Simulation summary

1. monoclinic SbSe<sub>3</sub>Te<sub>2</sub> in Pm: HSE06 (remark: doubtful: it relaxed to a cell whose proportions differ from the given one's by over 8%) V/N 29.2 Å3/atom
2. trigonal F<sub>2</sub>O<sub>6</sub>P<sub>2</sub>Zr in P-3m1, (0001) plane strained biaxially by +1%: SevenNet-0+D3(BJ) (machine-learned potential) V/N 13.6 Å3/atom
3. tetragonal Cd<sub>2</sub>GaNaO<sub>4</sub> in I-42m: PBEsol+U V/N 14.5 Å3/atom
4. Y6LuScO2 in Fm-3m: rVV10 V/N 23.6 Å3/atom
5. tetragonal MgNaSb in P4/nmm: PET-OMat-S (machine-learned potential) V/N 28.0 Å3/atom [experimental value: volume 27.57 Å³/atom (diffraction)]
6. orthorhombic LaYO<sub>3</sub> (lanthanum yttrium oxide) in Imma: PET-OMat-S (machine-learned potential) V/N 15.7 Å3/atom
7. trigonal Hg<sub>3</sub>Mg<sub>3</sub>S<sub>4</sub>Se<sub>2</sub> in P3m1: r2SCAN V/N 25.5 Å3/atom
8. monoclinic AlInN<sub>4</sub>Sc<sub>2</sub> in Pm: r2SCAN V/N 13.5 Å3/atom
9. tetragonal Al<sub>5</sub>Co<sub>4</sub>Ru in P4/mmm: PBEsol V/N 11.7 Å3/atom
10. monoclinic Cu<sub>2</sub>SSe<sub>3</sub>SiZn in Cm, (001) plane strained biaxially by +0.8%: r2SCAN V/N 20.4 Å3/atom
11. cubic CoGeMnZr in F-43m, (001) plane strained biaxially by +3%: rev-vdW-DF2 V/N 14.1 Å3/atom
12. AgAuAl2O4 in P-6m2, +2% uniaxial strain along [0001]: r2SCAN V/N 11.2 Å3/atom
13. orthorhombic Rh<sub>5</sub>Ti in Cmmm, +2% uniaxial strain parallel to [001]: r2SCAN-L V/N 14.3 Å3/atom
14. cubic InIrMgZr in F-43m, -1.5% uniaxial strain parallel to [110]: MS2 V/N 17.6 Å3/atom
15. SrRh2B2N in I4/mmm, at 5 GPa: PBEsol V/N 12.0 Å3/atom
16. rhombohedral C<sub>3</sub>N<sub>6</sub>Sc<sub>2</sub> in R-3c: LDA V/N 13.0 Å3/atom